1. K2PdCl3Br (Amm2): DFT-PBEsol formation energy per atom -1.40 eV atom⁻¹
2. Al3Ga2InSb6 (P3m1, No. 156), at p = 4 GPa: HSEsol calculated minimum direct band gap 1.012 eV
3. AuLaSi (P63mc, No. 186): HISS+SOC (remark: doubtful) V/N 23.1 Å^3/atom
4. half-Heusler MgNaP: DFT-PBEsol formation energy per atom -0.52 eV atom⁻¹
5. NaGaTe2 (I-42d): DFT-PBEsol V/N 33.0 Å^3/atom
6. TiAl2 (Cmmm): DFT-PBEsol V/N 15.6 Å^3/atom [experimental value: volume = 16.09 Å³/atom (diffraction)]
7. Hg2Mg2S2SeTe (Cm, No. 8): PBEsol+D3(BJ) (remark: doubtful) hole conductivity effective mass (directional harmonic mean) 0.484 m_e
8. NaYSeTe (I212121): DFT-HSE06 calculated minimum direct band gap 3.189 eV
9. Au2SnSb (R-3m), -1.5% biaxial strain in the (11-20) plane: r2SCAN+rVV10 V/N 22.4 Å^3/atom
10. BaS2O6 (R3, No. 146): DFT (LDA) V/N 16.5 Å^3/atom
11. VSiO2 (R-3m, No. 166): DFT-r2SCAN formation energy per atom -1.82 eV atom⁻¹
12. MnAgF6 (R-3): DFT-r2SCAN (remark: doubtful) formation energy per atom -2.14 eV atom⁻¹
13. BeAl2SiAs4 (I-42m): DFT-PBEsol me* 0.35 m_e
14. Pt3Ir (P4/mmm, No. 123): WC mean magnitude of the group velocity on the Fermi surface 3.421 10⁵ m/s
15. ZrAg2KCsS4 (P2, No. 3): MACE-MPA-0 (machine-learned potential) highest phonon frequency at q = 0 for the cell used in the calculation 347.4 cm-1
16. AlBN2 (R3m, No. 160), at p = 15 GPa: DFT-HSE06 calculated bandgap energy 4.17 eV